Calculations on ZnSn3SeTe3 [No. 38] with PET-MAD-S 1.6 (machine-learned potential) yield a V/N of 31.2 Å³/atom.
Calculations on L12 ZrPt3 [Pm-3m] with PET-OMAD-S (machine-learned potential) yield a V/N of 15.9 Å³/atom. In experiments on it, the volume is 15.88 Å³/atom (diffraction).
With r2SCAN+rVV10, we obtain for wolframite-type MgWO4 [P2/c] (-0.8% biaxial strain in the (001) plane) a V/N of 10.7 Å³/atom. As measured, unstrained MgWO4 (P2/c) has a volume of 10.98 Å³/atom (diffraction).
With HSE06 hybrid DFT, we obtain for BiScNa2S4 [No. 10] a V/N of 22.1 Å³/atom.
With WC, we obtain for Ca2CdSbBi [No. 36] a V/N of 29.0 Å³/atom.
With DFT-LDA, we obtain for TaTiGe2 [No. 47] a V/N of 15.4 Å³/atom.
With DFT (PBEsol), we obtain for Li3Te [Pm-3m] a V/N of 17.7 Å³/atom.
With DFT (PBEsol), we obtain for Ru3InSi2 [P4/mmm] a V/N of 13.6 Å³/atom.
With MS2, we obtain for Mg2BaAs2 [No. 139] a V/N of 25.5 Å³/atom.
With DFT-LDA, we obtain for B2 RuV [No. 221] (+1.5% biaxial strain in the (110) plane) a V/N of 13.1 Å³/atom. Measurements on unstrained RuV (Pm-3m) find a volume of 13.50 Å³/atom (diffraction).
Calculations on K2CdSiS3Te [Cm] with HSE06 hybrid DFT yield a V/N of 29.0 Å³/atom.
With DFT (PBEsol), we obtain for BaSrMo2O8 [Pm] (-0.8% biaxial strain in the (100) plane) a V/N of 15.9 Å³/atom.
With PET-MAD-S 1.6 (machine-learned potential), we obtain for PdRb2AsP [No. 11] (+1.2% biaxial strain in the (001) plane) a V/N of 30.2 Å³/atom.
With DFT-LDA, we obtain for Sn3HfSSe7 [No. 156] a V/N of 23.8 Å³/atom.
Calculations on Ga3AlCa4O10 [No. 42] with HSE06 hybrid DFT yield a V/N of 12.1 Å³/atom.
Calculations on ZnCd3S2Te2 [No. 156] (at 1.5 GPa) with optB88-vdW+U yield a V/N of 28.0 Å³/atom.
Calculations on Cu2Lu2S2TeSe [No. 8] with r2SCAN+SOC yield a V/N of 22.3 Å³/atom.
With DFT (PBEsol), we obtain for CuAlN [No. 129] (at 12 GPa) a V/N of 9.4 Å³/atom.
With r2SCAN meta-GGA, we obtain for Cu7Ag [No. 225] a V/N of 12.2 Å³/atom.
With HSE06 hybrid DFT, we obtain for hexagonal indium mononitride a V/N of 15.5 Å³/atom. Experimentally, InN (P63mc) has a volume of 15.39 Å³/atom (diffraction).
With PET-OMat-S (machine-learned potential), we obtain for PbSi6C [No. 156] a V/N of 18.9 Å³/atom.
With HISS, we obtain for Ga4BNP4 [No. 160] a V/N of 16.4 Å³/atom.
Calculations on AlGaBNAs2 [No. 8] with HSE06 hybrid DFT yield a V/N of 15.7 Å³/atom.
With DFT-LDA, we obtain for AuIrHf4 [No. 123] (+3% uniaxial strain along [001]) a V/N of 18.7 Å³/atom.
Calculations on Mg3Zn2S3Se2 [Cm] with r2SCAN+D4 yield a V/N of 22.5 Å³/atom.
With DFT-LDA, we obtain for Ca3GaO [Pm-3m] (-0.8% biaxial strain in the (001) plane) (remark: doubtful: the k-mesh, or the interpolation on it, may be too coarse) a V/N of 20.1 Å³/atom.
Calculations on ThSeF2 [No. 59] with HSE06 hybrid DFT yield a V/N of 17.3 Å³/atom.
Calculations on NiSiP [F-43m] with DFT-LDA yield a V/N of 13.1 Å³/atom.
With DFT-LDA, we obtain for TiW2C2 [Immm] a V/N of 11.4 Å³/atom.
With DFT (PBEsol), we obtain for Al4Ga3La [No. 123] a V/N of 19.5 Å³/atom.
With HSE06 hybrid DFT, we obtain for SnCoMn2 [No. 216] a V/N of 15.2 Å³/atom.
With optB88-vdW, we obtain for γ-CuTi (-2.4% biaxial strain in the (100) plane) a V/N of 14.0 Å³/atom. Experiment gives unstrained CuTi (P4/nmm) a volume of 14.22 Å³/atom (diffraction).